First-principles data

| Compound | Space group | Case | Functional | Remark | Result | experimental value |
|---|---|---|---|---|---|---|
| Co5MgTi4 | P4/mmm | - | DFT (PBEsol) | doubtful | D(E) averaged from about 0.2 eV below to about 0.2 eV above EF 1.036 states/eV per atom; highest spin moment of any atom 0.002 μ_B; spin polarization around the Fermi energy 21.94 % | - |
| H2Na2Te | C2/c | - | hybrid DFT (HSE06) | - | Debye temperature from elastic constants 214.5 K | - |
| Ba2Na2O2S4U | P-1 | - | r2SCAN+D3(BJ) | - | volume per atom 23 A^3/atom | volume 22.92 Å³/atom (100 K, diffraction) |
| 2H-BaNiO3 | P63/mmc | -2% (0001) biaxial strain | M06-SX | - | calculated smallest valence-to-conduction band gap at the same k-point 3.678 eV | - |
| C4V3W | P4/mmm | - | MACE-MPA-0 (machine-learned potential) | without LO-TO splitting | highest phonon wavenumber at q = 0 (without LO–TO splitting) 622 1/cm | - |
| Hf3Mn2Ag | P4/mmm | - | DFT (r2SCAN) | - | volume per atom 17 A^3/atom | - |
| TiMoCo6 | P-6m2 | -2% biaxial strain in the (0001) plane | SCAN | - | D(E) averaged from about 0.2 eV below to about 0.2 eV above EF 0.710 states/eV per atom | - |
| C36H30N4 | P-1 | at 2 GPa | rVV10 | - | min. optical phonon freq. at Γ (imag. as negative) 63.36 1/cm | - |
| FO3ScSr2 | P4/nmm | - | GW (G0W0 from r2SCAN) | - | calculated Eg 5.3 eV | FO3ScSr2 (K2MgF4-type layered perovskite, I4/mmm): band gap 5.38 eV (powder, diffuse reflectance spectroscopy) |
| Rb2SCl4Br2 | I4/mmm | - | PET-OMat-S (machine-learned potential) | - | formation energy per atom -1.1 eV atom⁻¹ | - |
| O2Se | P1 | - | r2SCANh | - | calculated smallest valence-to-conduction band gap at the same k-point 4.595 eV | - |
| Br8C10N2 | P21/c | at a pressure of 2 GPa | DD-RSH-CAM | - | calculated Eg 4.2 eV | - |